Computed values

tetragonal La2NiAlO6 (space group P4/mmm) was studied in PBEsol, where its energy of formation equals -2.86 eV/atom.

Within LDA, rhombohedral MoAsBr (space group R3m) is found to have an elastic constant C13 of 25.36 GPa, an elastic constant C33 of 67.77 GPa, an elastic constant C44 of 24.87 GPa and a Poisson's ratio (Hill average) of 0.228.

monoclinic OsRuAl4 (space group C2/m) was studied in PET-MAD-S 1.6 (machine-learned potential), where its lowest optical phonon at the zone centre (negative if imaginary) equals 125.8 cm⁻¹.

Ruddlesden-Popper Sr2ZrO4 (space group I4/mmm) (+2.4% biaxial strain in the (001) plane) was studied in PBE, where its hole mass (harmonic mean over directions) equals 1.575 m_e, its energy relative to the unstrained cell equals 12.09 meV/atom and its mean in-plane stress, positive in tension equals 5.015 GPa.

Mg3P2 (space group P-3m1) was studied in HSE06, where its calculated smallest direct gap equals 2.649 eV. Measurements on Mg3P2 (Ia-3) find a band gap of 1.6 eV (approximate value).

trigonal ordered Mg0.5Zn0.5O (space group P3m1) was studied in r2SCAN, where its volume equals 11.8 Å³/atom.

cubic calcium fluoride (-3% biaxial strain in the (001) plane, other dimensions held) was studied in PBEsol, where its energy relative to the unstrained cell equals 19.25 meV/atom and its mean in-plane stress, positive in tension equals -7.418 GPa.

Within r2SCAN, cubic niobium nitride (space group Fm-3m) is found to have a bulk modulus of 321 GPa. In experiments on NbN (Fm-3m), the bulk modulus is 348 GPa.

Within r2SCAN, monoclinic ordered PtNiGe0.5Si1.5 (space group Pm) (remark: doubtful: it includes the strain energy of another functional's geometry) is found to have an energy of formation of -0.52 eV/atom.

Within MACE-MPA-0 (machine-learned potential), tetragonal CrVCN (space group P4/mmm) is found to have an energy of formation of -0.48 eV/atom.

Within PBEsol, cubic Rb2AgMnF6 (space group Fm-3m) is found to have a lattice constant a of 8.569 Å, a density of 4.727 g/cm³ and a mean distance to the nearest neighbour of 2.202 Å.

cubic perovskite rubidium manganese fluoride (+2% uniaxial strain along [110]) was studied in LDA, where its volume equals 14.1 Å³/atom.